Computed values

FrRb$_{3}$I$_{4}$ (No. 65)
functional: PBEsol
m$_{h}$* (harmonic average over directions): 1.056 m_0
VRH shear modulus G: 4.92 GPa
modulus of elasticity (Hill average): 12.81 GPa
Poisson's ratio (Voigt–Reuss–Hill average): 0.300
aggregate compressional wave velocity V$_{P}$: 2.076 km/s

HfIr3 (Pm-3m), +0.75% shear strain between [001] and [110]
functional: HSE06
lowest Γ-point phonon frequency excluding acoustic modes (imaginary reported as negative): 139.8 cm^-1

Pt$_{6}$AuAs (No. 225), on the lattice of Pt6AuSb
functional: PBEsol
remark: without LO-TO splitting
ω$_{max}$(Γ): 178 cm^-1

LaHBrI (No. 160), at 1 GPa
functional: HSE06+D3
relative change in volume ΔV/V$_{0}$: -5.187 %

MAX-phase V$_{2}$GaC, +3.6% uniaxial strain along [11-20], other dimensions held
functional: HSE06
lowest Γ-point phonon frequency excluding acoustic modes (imaginary reported as negative): 95.89 cm^-1

scandium monosulfide (ScS) (No. 194)
functional: r2SCAN
volume: 18.0 A^3/atom
measured: ScS (Fm-3m): volume 17.23 Å³/atom (diffraction)

BaWF$_{6}$ (No. 225)
functional: optB88-vdW
remark: doubtful: the average over energy may be far from the value at the Fermi level itself, and can even change the other way
DOS within ~0.2 eV of E$_{F}$: 1.942 states/eV per atom

CaScCu2Ga2 (P-3m1)
functional: PBEsol+SOC
theoretical band gap: 0.00 eV

CuGa$_{2}$S$_{3}$Br (No. 8)
functional: r2SCAN
effective mass of electrons: 0.25 m_0

tetragonal calcium chloride
functional: PBEsol
volume: 27.8 A^3/atom
measured: CaCl2 (Pnnm): volume 28.09 Å³/atom (diffraction)

WV5N3 (P3m1)
functional: r2SCAN
volume: 10.7 A^3/atom

Zn$_{2}$CdSe$_{2}$Te (No. 36)
functional: PET-MAD-S 1.6 (machine-learned potential)
VRH shear modulus G: 21.31 GPa
modulus of elasticity (Hill average): 56.09 GPa
Poisson's ratio (Voigt–Reuss–Hill average): 0.316
aggregate compressional wave velocity V$_{P}$: 3.781 km/s
transverse wave speed c$_{T}$ in a polycrystalline solid: 1.962 km/s
Debye temperature from elastic constants: 219.5 K

KAsF$_{4}$ (No. 5), -0.75% biaxial strain in the (001) plane
functional: G0W0+BSE
E$_{B}$ of the lowest-lying direct exciton: 2.212 eV
optical gap (lowest bright exciton): 6.352 eV
n(589 nm) with excitonic effects: 1.511

Nb$_{2}$Ta$_{2}$CN$_{3}$ (No. 156)
functional: PET-MAD-S 1.6 (machine-learned potential)
C44: 196.8 GPa
Poisson's ratio (Voigt–Reuss–Hill average): 0.209
aggregate compressional wave velocity V$_{P}$: 6.798 km/s
transverse wave speed c$_{T}$ in a polycrystalline solid: 4.125 km/s
Debye temperature from elastic constants: 609.0 K

NiAl$_{2}$ (No. 71)
functional: LDA
theoretical band gap: 0.00 eV

Pb$_{2}$MnTeO$_{6}$ (No. 225)
functional: SCAN
remark: not the ground state
net magnetization: 0.50 μB/atom